DFT results

MnTe (space group P63/mmc) by DFT-PBEsol => mean atomic volume 21.1 Å3/atom [experiment: MnTe (Fm-3m): volume 26.73 Å³/atom (diffraction)]
Co (cobalt metal) (space group Fm-3m) by LAK => total density of states (TDOS) at E<sub>F</sub> 0.624 states/eV per atom, avg. Fermi velocity v<sub>F</sub> 5.427 10⁵ m/s, spin polarization around the Fermi energy -60.51 %, Voigt–Reuss–Hill shear modulus 93.96 GPa, Hill-averaged Young's modulus 240.8 GPa, elastic tensor component C<sub>11</sub> 241.3 GPa [experiment: Young's modulus 199.7 GPa (β (fcc), 298 K), C11 225 GPa (298 K); Co (P63/mmc): shear modulus 76.5 GPa]
CuZn<sub>2</sub>GaS<sub>4</sub> (space group I-42m), -1% uniaxial strain parallel to [001] by DFT-PBEsol (remark: doubtful) => orientationally averaged electronic relative permittivity ε<sub>r</sub>,∞ 7.253, direction-averaged n(0) 2.693
Cu<sub>2</sub>TiO<sub>4</sub> (space group Fd-3m), at a pressure of 10 GPa by DFT-PBEsol => mean atomic volume 9.9 Å3/atom
Sn3Sb2 (space group Pn-3m), +2% biaxial strain in the (001) plane, other dimensions held by WC => theoretical energy band gap 0.00 eV [experiment: unstrained Sn3Sb2 (phase not stated): band gap 0 eV (a metal, no gap)]
TiWN (space group P31m), +2.4% (0001) biaxial strain by DFT-PBE => ε<sub>⊥</sub> (normal to the (0001) plane) -1.815 %
CdZn<sub>3</sub>S<sub>2</sub>Se<sub>2</sub> (space group P3m1), -3.6% (0001) biaxial strain by SevenNet-l3i5 (machine-learned potential) => mean atomic volume 22.2 Å3/atom
HfSnS4, sheet, on the lattice of TiSnS4 by DFT-PBE => theoretical direct gap E<sub>g</sub>,dir 1.097 eV